Calculations on CuPt-ordered AlGaAs2 with DFT-LDA yield a shear modulus (Hill average) of 44.22 GPa and a Young's modulus (Hill average) of 110.6 GPa.
Calculations on diruthenium phosphide (#225) with PET-OMat-S (machine-learned potential) yield a shear modulus (Hill average) of 55.31 GPa, a Young's modulus (Hill average) of 153.7 GPa, an elastic constant C11 of 393.7 GPa, an elastic constant C12 of 151.7 GPa, an elastic constant C44 of 30.72 GPa and a Poisson's ratio (Hill average) of 0.390.
With MACE-MPA-0 (machine-learned potential), we obtain for lithium zirconium nitride (#164) a shear modulus (Hill average) of 109.3 GPa, a Young's modulus (Hill average) of 262.1 GPa, an elastic constant C11 of 330.9 GPa, an elastic constant C12 of 76.50 GPa, an elastic constant C13 of 66.18 GPa and an elastic constant C33 of 240.1 GPa.
Calculations on AlAgCoTi (#99) with EAM (force field) (remark: doubtful: it relaxed to a cell whose proportions differ from the given one's by over 8%) yield a shear modulus (Hill average) of 37.21 GPa, a Young's modulus (Hill average) of 100.1 GPa, an elastic constant C11 of 181.7 GPa, an elastic constant C12 of 62.17 GPa, an elastic constant C13 of 92.23 GPa and an elastic constant C33 of 122.6 GPa.
Calculations on Ga3NP2 (#156) with PET-OMat-S (machine-learned potential) yield a shear modulus (Hill average) of 51.87 GPa, a Young's modulus (Hill average) of 129.9 GPa, an elastic constant C11 of 155.5 GPa, an elastic constant C12 of 52.21 GPa, an elastic constant C13 of 44.37 GPa and an elastic constant C33 of 197.1 GPa.
With SevenNet-0 (machine-learned potential), we obtain for LiCs2AsBr6 (#123) a shear modulus (Hill average) of 7.43 GPa, a Young's modulus (Hill average) of 19.40 GPa, an elastic constant C11 of 37.80 GPa, an elastic constant C12 of 17.43 GPa, an elastic constant C13 of 9.68 GPa and an elastic constant C33 of 16.80 GPa.
With PET-OMat-S (machine-learned potential), we obtain for Pd3Pt3Fe2 (#99) a shear modulus (Hill average) of 73.64 GPa, a Young's modulus (Hill average) of 193.3 GPa, an elastic constant C11 of 232.8 GPa, an elastic constant C12 of 144.6 GPa, an elastic constant C13 of 140.5 GPa and an elastic constant C33 of 230.1 GPa.
Calculations on GePbC2 (#187) with rev-vdW-DF2 (remark: doubtful) yield a shear modulus (Hill average) of 32.23 GPa, a Young's modulus (Hill average) of 82.00 GPa, an elastic constant C11 of 268.6 GPa, an elastic constant C12 of 128.9 GPa, an elastic constant C13 of 11.48 GPa and an elastic constant C33 of 24.65 GPa.
With PET-OMAD-S (machine-learned potential), we obtain for HfTa3Si4 (Pm) a shear modulus (Hill average) of 89.61 GPa, a Young's modulus (Hill average) of 229.9 GPa, a Poisson's ratio (Hill average) of 0.283, a longitudinal speed of sound in a polycrystal of 5.135 km/s, a transverse speed of sound in a polycrystal of 2.826 km/s and an elastic Debye temperature of 376.7 K.
Calculations on BiTaAl2O8 (#3) with PET-OMAD-S (machine-learned potential) yield a shear modulus (Hill average) of 86.91 GPa, a Young's modulus (Hill average) of 225.3 GPa, a Poisson's ratio (Hill average) of 0.296, a longitudinal speed of sound in a polycrystal of 6.296 km/s, a transverse speed of sound in a polycrystal of 3.386 km/s and an elastic Debye temperature of 515.0 K.
Calculations on GaScCu2O4 (#164) with DFT (PBEsol) yield a shear modulus (Hill average) of 50.18 GPa, a Young's modulus (Hill average) of 135.8 GPa, an elastic constant C11 of 215.7 GPa, an elastic constant C12 of 80.64 GPa and an elastic constant C13 of 109.0 GPa.
With DFT (PBEsol), we obtain for cubic potassium metatantalate a shear modulus (Hill average) of 128.9 GPa, a Young's modulus (Hill average) of 319.1 GPa, a Poisson's ratio (Hill average) of 0.238, a longitudinal speed of sound in a polycrystal of 7.302 km/s, a transverse speed of sound in a polycrystal of 4.281 km/s and an elastic Debye temperature of 606.3 K. In the lab, it shows a shear modulus of 124 GPa, a Young's modulus of 316 GPa, a Poisson's ratio of 0.27 and a Debye temperature of 311 K (single crystal).
With r²SCAN+D3(BJ)-ATM+SOC, we obtain for wurtzite AlAs (P63mc) a shear modulus (Hill average) of 43.85 GPa, a Young's modulus (Hill average) of 110.8 GPa, an elastic constant C11 of 142.7 GPa, an elastic constant C12 of 53.12 GPa and an elastic constant C13 of 36.37 GPa. Experimentally, AlAs (F-43m) has a shear modulus of 42.4 GPa and a Young's modulus of 116 GPa.
Calculations on Sr2TeO5 (C2/c) with SevenNet-0 (machine-learned potential) yield a shear modulus (Hill average) of 46.56 GPa, a Young's modulus (Hill average) of 118.9 GPa, a Poisson's ratio (Hill average) of 0.277, a longitudinal speed of sound in a polycrystal of 5.298 km/s, a transverse speed of sound in a polycrystal of 2.944 km/s and an elastic Debye temperature of 397.7 K.
Calculations on open-framework elemental silicon (Si24) with SCC-DFTB (tight binding) yield a shear modulus (Hill average) of 49.57 GPa, a Young's modulus (Hill average) of 124.5 GPa, an energy relative to the C2/m structure of 31.23 meV/atom, a Poisson's ratio (Hill average) of 0.256 and a Vickers hardness (empirical estimate) of 7.485 GPa. In the lab, Si (Fd-3m) shows a shear modulus of 64.1 GPa and a Young's modulus of 160 GPa (roughly). In the lab, Si (amorphous) shows a Poisson's ratio of 0.22 (298 K). In the lab, Si (cubic, Fd-3m) shows a Knoop hardness of 1150 kgf/mm² (298 K).
Calculations on Sr2LaRuO6 (R-3) with MACE-MPA-0 (machine-learned potential) yield a shear modulus (Hill average) of 35.23 GPa, a Young's modulus (Hill average) of 95.89 GPa, an elastic constant C11 of 197.9 GPa, an elastic constant C12 of 97.97 GPa, an elastic constant C13 of 73.99 GPa and an elastic constant C33 of 160.0 GPa.
Calculations on B2 NiAl (Pm-3m) with CHGNet 0.3.0 (machine-learned potential) yield a shear modulus (Hill average) of 22.51 GPa, a Young's modulus (Hill average) of 64.50 GPa, an elastic constant C11 of 167.8 GPa, an elastic constant C12 of 154.9 GPa, an elastic constant C44 of 48.48 GPa and a Poisson's ratio (Hill average) of 0.432. When NiAl (Pm-3m) is measured, the shear modulus is 70 GPa (single crystal, aggregate average of measured single-crystal constants), the Young's modulus is 188 GPa (polycrystal, 298 K), the C11 is 212 GPa, the C12 is 143 GPa (B2, single crystal, 298 K), the C44 is 116.8 GPa (single crystal) and the Poisson's ratio is 0.31 (CsCl type (B2)).
Calculations on Ce2GdO3 (P-3m1) with SevenNet-0 (machine-learned potential) yield a shear modulus (Hill average) of 59.12 GPa, a Young's modulus (Hill average) of 158.6 GPa, an elastic constant C11 of 238.1 GPa, an elastic constant C12 of 122.0 GPa, an elastic constant C13 of 137.9 GPa and an elastic constant C33 of 224.9 GPa.
With SevenNet-l3i5 (machine-learned potential), we obtain for Cu2Mn2AsPb (#99) a shear modulus (Hill average) of 27.15 GPa, a Young's modulus (Hill average) of 72.26 GPa, an elastic constant C11 of 110.8 GPa, an elastic constant C12 of 46.63 GPa, an elastic constant C13 of 45.26 GPa and an elastic constant C33 of 149.5 GPa.
With SevenNet-l3i5 (machine-learned potential), we obtain for wurtzite boron nitride a shear modulus (Hill average) of 277.7 GPa, a Young's modulus (Hill average) of 669.7 GPa, an elastic constant C11 of 800.6 GPa, an elastic constant C12 of 250.5 GPa, an elastic constant C13 of 123.3 GPa and an elastic constant C33 of 824.7 GPa. When BN (cubic, F-43m) is measured, the shear modulus is 409 GPa. When BN (hexagonal, P63/mmc) is measured, the Young's modulus is 35 GPa (ceramic, hot-pressed, perpendicular direction).
With PET-MAD-S 1.6 (machine-learned potential), we obtain for AgCs2AsCl6 (#123) a shear modulus (Hill average) of 13.76 GPa, a Young's modulus (Hill average) of 35.34 GPa, an elastic constant C11 of 60.65 GPa, an elastic constant C12 of 23.83 GPa, an elastic constant C13 of 13.10 GPa and an elastic constant C33 of 35.98 GPa.
Calculations on CdI2-type magnesium dibromide (#164) with PET-OMat-S+D3(BJ) (machine-learned potential) yield a shear modulus (Hill average) of 12.44 GPa, a Young's modulus (Hill average) of 32.12 GPa, an elastic constant C11 of 67.00 GPa, an elastic constant C12 of 19.59 GPa, an elastic constant C13 of 9.84 GPa and an elastic constant C33 of 33.86 GPa.
With SevenNet-0 (machine-learned potential), we obtain for TaTi3O8 (C222) a shear modulus (Hill average) of 39.80 GPa and a Young's modulus (Hill average) of 110.1 GPa.
Calculations on As3Sb (#6) with DFT-LDA yield a shear modulus (Hill average) of 31.78 GPa, a Young's modulus (Hill average) of 80.06 GPa, a Poisson's ratio (Hill average) of 0.260, a longitudinal speed of sound in a polycrystal of 3.945 km/s, a transverse speed of sound in a polycrystal of 2.248 km/s and an elastic Debye temperature of 262.0 K.